First-principles data

AlGaO3 in R-3, Co substitutional on Ga (CoGa), 1/8 substitution by GGA-PBE → calculated largest energy gap near the Fermi level 1.478 eV, calculated energy separation between the highest filled and lowest empty states 0.000 eV [measured: AlGaO3 (alloy, R-3c): band gap = 6.45 eV (film, XPS energy-loss onset)]